Simulation summary

r2SCAN+SOC gives Ca4Au5Si3 in Cm a density of states within about 0.4 eV of the Fermi level of 0.316 states/eV per atom. DFT-PBEsol gives Al5NAs4 in Cm an energy of formation of -0.5 eV/atom. PBEsol+DMFT gives tetragonal Ti2FeRuAl4 in No. 115 a largest lasting moment of a d shell in the paramagnet of 0.106 μB and a largest instantaneous moment of a d shell of 1.744 μB. MGGAC predicts that monoclinic AcLaTl2Te2Se2 in No. 10 has a calculated band gap of 1.7 eV. DFT-PBEsol predicts that a film, in (110) orientation, of Zr2TaFe (approximately 9 Å thick) has a work function of 4.0 eV. hybrid DFT (HSE06) gives the point defect As_In⁰ (site 2 of 3) in trigonal In3Al3P2As4 in No. 156 (48 atoms per supercell) a calculated widest gap near the Fermi level of 0.722 eV and a calculated gap between filled and empty levels of 0.722 eV. DFT-PBEsol gives rhombohedral BaVF6 in No. 166 (remark: doubtful: the cell is unstable against strain in DFT) an elastic constant C11 of 29.75 GPa, an elastic constant C12 of 106.2 GPa, an elastic constant C13 of 32.32 GPa, an elastic constant C33 of 109.8 GPa and an elastic constant C44 of -34.14 GPa. r2SCAN+SOC gives a neutral N vacancy (site 2 of 3) in Hf3CN2 in P4/mmm (48-atom cell, from the pure elements) (remark: doubtful: it includes the strain energy of another functional's geometry) a defect formation energy of 3.4 eV. r2SCAN+D3(BJ) predicts that the point defect Cl_Se (next to 1 Sn and 2 Zr) in monoclinic ZrSnS2Se2 in No. 12 (1 in every 8 substituted) has a lattice constant a of 25.00 Å, a lattice constant b of 3.715 Å, a lattice constant c of 6.620 Å, a mean distance from the doped site to its 3 nearest neighbours of 2.754 Å and a change in volume per atom of 0.049 %. PBEsol+SOC gives orthorhombic VNiSi in No. 62 a density of states within about 0.4 eV of the Fermi level of 0.796 states/eV per atom. DFT-PBEsol gives orthorhombic TiTaAl4(010) in No. 63 (6.1 Å slab) a density of states within about 0.2 eV of the Fermi level of 0.529 states/eV per atom. HSE12s predicts that the point defect B_N (site 3 of 5) in trigonal Ti4Mo4C3N5 in No. 156 (20% B doping) has a density of states within about 0.4 eV of the Fermi level of 0.468 states/eV per atom. r2SCAN-L predicts that the (11-20) surface of Na2ThF6 in P-31m (11.3 Å film) (remark: doubtful: it includes the strain energy of another functional's geometry) has a surface energy of 0.5 J/m2. rVV10 gives the point defect Cd_As (site 1 of 4) in anorpiment (As2S3) (1 in every 16 substituted) a calculated widest gap near the Fermi level of 1.494 eV and a calculated gap between filled and empty levels of 0.000 eV. Experimentally, undoped As2S3 (monoclinic alpha (orpiment), P21/c) has a band gap of 2.7 eV (optical absorption). hybrid DFT (HSE06) gives the point defect In_Sn in tetragonal Cu2Sn in No. 129 (1 in every 8 substituted) (remark: doubtful: it includes the strain energy of another functional's geometry) a substitution energy of 0.1 eV. hybrid DFT (HSE06) gives rhombohedral ordered IrBiTe0.75S0.25 in No. 146 an energy of mixing from IrBiTe and IrBiS in the P213 structure of 44.34 meV/atom.